DFT results

LDA predicts that AuInH4 (space group Cmmm) has an electronic DOS in a window of about ±0.2 eV centered on the Fermi energy of 0.081 states/eV per atom.
PBEsol predicts that Hg2SSe (space group Cm) has a shortest S nearest-neighbour distance of 2.553 Å and a distance from sulfur to the furthest atom in its first coordination sphere of 2.584 Å.
PBEsol gives Cu2CdSnO4 (space group P-3m1) ((10-10) in-plane biaxial strain of +1%) (remark: doubtful) a net spin moment of 0.07 μB per atom.
PBEsol predicts that HgZnTe2 (space group P3m1) (uniaxial strain ∥ [0001]: +1.5%, transverse dimensions constant) has an energy relative to the unstrained structure of 1.704 meV per atom and a uniaxial stress (tension positive) of 1.250 GPa.
PBE gives Al2NAs (space group R3m) a ρ of 3.637 g/cm3, an avg. NN distance r_NN of 2.065 Å, a lattice constant a of 3.538 Å, a cell length c of 18.06 Å and a ⟨d⟩ from the As site to its 4 NNs of 2.379 Å.
EAM (force field) gives Na (space group Fm-3m) a mean atomic volume of 43.2 Å^3/atom. Measurements on Na (Im-3m) find a volume of 39.49 Å³/atom (293 K, diffraction).
r2SCAN predicts that TaN (space group P6_3/mmc) has a formation enthalpy of -1.08 eV/atom. In the lab, TaN (phase not stated) shows a formation enthalpy of -242.62 kJ/mol (298 K).
r2SCAN gives SiO2 (space group P6222) (+0.5% uniaxial strain along [1-100]) a CBM effective mass of 0.52 m₀. In the lab, SiO2 (amorphous) shows an electron mass of 0.5 m_e (film, tunnelling effective mass, thermally grown thin oxide, Fowler-Nordheim tunnelling).
PBE+D3(BJ) gives GeSn3S5Se3 (space group Pm) (biaxially strained by +1.6% in the (001) plane, cell otherwise fixed) an energy relative to the unstrained structure of 5.172 meV per atom and a half-trace of the in-plane stress tensor (compression negative) of 2.288 GPa.
PW91 predicts that SnCd2Se2Te (space group P3m1) (at 6 GPa) has a calculated band gap of 0.00 eV.
PBE+D3(BJ) gives BiYO2Te (space group I4mm) (under uniaxial strain of +0.8% in the [100] direction) a static dielectric constant ε_0 of 50.5.
GFN1-xTB (tight binding) predicts that GeSi7 (space group P-43m) ((001) in-plane biaxial strain of -3.6%) (remark: without LO-TO splitting) has a maximum zone-center phonon frequency (no LO-TO splitting) of 472 cm⁻¹.
PBE gives LaGdO2Se (space group P3m1) (constrained to the LaGdO2S lattice) a net spin moment of 1.40 μB per atom.
PBEsol predicts that GaBO2S (space group Ima2) (+2.4% shear strain between [010] and [001]) has a CBM effective mass of 0.36 m₀.
SevenNet-l3i5 (machine-learned potential) gives RuPtCu2Al8 (space group C2) (+1% biaxial strain in the (001) plane, other dimensions held) an energy relative to the unstrained structure of 2.295 meV per atom and a half-trace of the in-plane stress tensor (compression negative) of 2.321 GPa.
HSEsol gives YLuAl2O6 (space group I-42m) (constrained to the LaLuAl2O6 lattice) a calculated band gap of 5.25 eV.
SevenNet-l3i5 (machine-learned potential) predicts that CdZnGa4O8 (space group F-43m) (biaxially strained by -3.6% in the (110) plane, cell otherwise fixed) has an energy relative to the unstrained structure of 37.43 meV per atom and a half-trace of the in-plane stress tensor (compression negative) of -15.78 GPa.
PBEsol gives GeSi2C2Sn (space group Cm) (under uniaxial strain of +1% in the [010] direction) an electronic DOS in a window of about ±0.2 eV centered on the Fermi energy of 0.101 states/eV per atom, an energy relative to the unstrained structure of 0.601 meV per atom and a uniaxial stress (tension positive) of 1.392 GPa.
PET-OMat-S (machine-learned potential) predicts that Cd5Hg2S7 (space group R3m) has a minimum optical phonon frequency ω_min at the Γ point (imaginary modes negative) of 19.26 cm⁻¹.
rigid-ion Morse (force field) gives BaCa2Ti3O9 (space group Cmmm) (at 3 GPa) a mean atomic volume of 11.7 Å^3/atom.
LDA gives a sheet of In3GaSe3S (+0.75% in-plane biaxial strain) (remark: doubtful) a harmonic mean of the directional hole effective masses of 4.424 m₀.
PBEsol gives Sn2FeTaO6 (space group Fm-3m) (remark: not the ground state) an electronic DOS in a window of about ±0.2 eV centered on the Fermi energy of 0.158 states/eV per atom, a spin polarisation near the Fermi level of 3.39 % and a largest single-site spin moment (m_max) of 3.946 μ_B.
GW (G0W0 from PBE) predicts that SiC7 (space group P-43m) ((001) in-plane biaxial strain of +2%) has a calculated E_g (direct) of 3.513 eV.
PBEsol gives CrMnSb2 (space group Pnnm) a mean atomic volume of 19.0 Å^3/atom.